{"compound": "TiPt2S2Se4", "space_group": "Cm", "method": "PET-MAD-S 1.6+D3(BJ) (machine-learned potential)", "shear modulus (Hill average) [GPa]": 22.23, "Young's modulus (Hill average) [GPa]": 56.19, "Poisson's ratio (Hill average)": 0.264}
{"compound": "HgZn2O3", "space_group": "Cm", "method": "AM05", "volume [Å³/atom]": 13.5}
{"compound": "Ti4C3N", "space_group": "R-3m", "system": "(11-20)-oriented surface, slab thickness = 4.5 Å", "method": "PBE", "work function [eV]": 3.74}
{"compound": "Au5Sb", "space_group": "R32", "method": "PBEsol", "remark": "doubtful", "density of states within about 0.4 eV of the Fermi level [states/eV per atom]": 0.316}
{"compound": "SnGe", "space_group": "P3m1", "system": "neutral Sn vacancy (site 3 of 3), 24-atom cell, Ge-rich", "method": "r²SCAN", "remark": "doubtful", "formation energy [eV]": 1.65}
{"compound": "Pd2BiSb", "space_group": "P-6m2", "system": "(11-20)-oriented surface, slab thickness = 4.2 Å", "method": "PW91", "work function [eV]": 3.93}
{"compound": "Cs4NaAgTa2S8", "space_group": "F222", "method": "MACE-MPA-0 (machine-learned potential)", "highest zone-centre vibration of the computed cell [cm⁻¹]": 423.5, "energy of mixing from Cs2AgTaS4 and Cs2NaTaS4 in the Fddd structure [meV/atom]": 10.17}
{"compound": "Mg2MoN2Cl", "space_group": "P-6m2", "system": "W atom occupying a Mo lattice site, substitution level 1/4", "method": "PBEsol", "remark": "doubtful", "density of states within about 0.4 eV of the Fermi level [states/eV per atom]": 0.410}
{"compound": "CdI2-type platinum diselenide", "system": "neutral Pt interstitial, -1.5% biaxial strain in the (0001) plane, 27-atom supercell", "method": "r2SCAN+rVV10", "density of states within about 0.4 eV of the Fermi level [states/eV per atom]": 0.337}
{"compound": "magnesium tin nitride", "space_group": "P3m1", "system": "(11-20)-oriented surface, slab thickness = 3.4 Å", "method": "PBEsol", "calculated band gap [eV]": 1.27, "expt.": "bulk MgSnN2 (alloy, Fm-3m): band gap 2.3 eV"}
{"compound": "Ti5MoN6", "space_group": "C2/m", "system": "(1 0 0)-oriented surface, slab thickness = 4.5 Å", "method": "BLYP", "work function [eV]": 2.80}
{"compound": "Pd4Al3Ge", "space_group": "R3", "method": "PBEsol", "density of states within about 0.4 eV of the Fermi level [states/eV per atom]": 0.206}
{"compound": "SnMoS4", "space_group": "Cm", "system": "sheet, 1 layer", "method": "PBE+D3(BJ)", "cleavage energy [J/m2]": 0.47}
{"compound": "Al2Ru", "space_group": "Fm-3m", "system": "(110) surface, 10.2 Å film", "method": "optB88-vdW", "work function [eV]": 4.70}
{"compound": "SiGeO4", "space_group": "Cmmm", "system": "(0 1 0)-oriented surface, slab thickness = 15.5 Å", "method": "HSE06@PBE", "electron affinity [eV]": 5.21}
{"compound": "vanadium(III) oxychloride", "space_group": "Pmmn", "system": "two-dimensional structure, 1L nanosheet", "method": "PBE+D3(BJ)", "work function [eV]": 5.19}